Computed values

At the r²SCAN+U level, Ga₂VO₄ [Imma, #74] shows a mean atomic volume of 10 Å3/atom.
According to r2SCAN, YAl₂Si₂ [P3̄m1, #164] has a mean atomic volume of 20 Å3/atom. In experiments on YAl2Si2 (P-3m1), the volume is 20.06 Å³/atom (diffraction).
According to r²SCAN+rVV10, half-Heusler ScPtSb [F-43m] has a net magnetization of 0.0 μ_B/atom.
At the HSE06 level, MgCdO₂ [R3̄m, #166] shows a bulk modulus calculated with the HSE06 hybrid functional of 152.6 GPa, a shear modulus calculated with the HSE06 hybrid functional of 76 GPa and a Young's modulus calculated with HSE06 of 196 GPa.
According to r2SCAN, orthorhombic MgGeN₂ has a ρ of 4.42 g/cm^3, a decomposition energy (negative if stable) of -255 meV/atom and a crystal binding energy relative to isolated atoms of 4.53 eV per atom. Measurements on it find a density of 4.41 g/cm³ (X-ray density, X-ray powder diffraction).
At the r2SCAN level, BaGdCuO₂(BO₃) [P4bm, #100] (remark: the magnetic order is undecided) shows a net magnetization of 0.0 μ_B/atom.
According to r2SCAN, AuGa [Pnma, #62] has a ρ of 12.48 g/cm^3, a decomposition energy (negative if stable) of -19 meV/atom, a crystal binding energy relative to isolated atoms of 3.35 eV per atom and a density of states at the Fermi energy of 0.24 per eV per atom.
At the r2SCAN level, Tc3Co [P63/mmc] shows a mean atomic volume of 13 Å3/atom.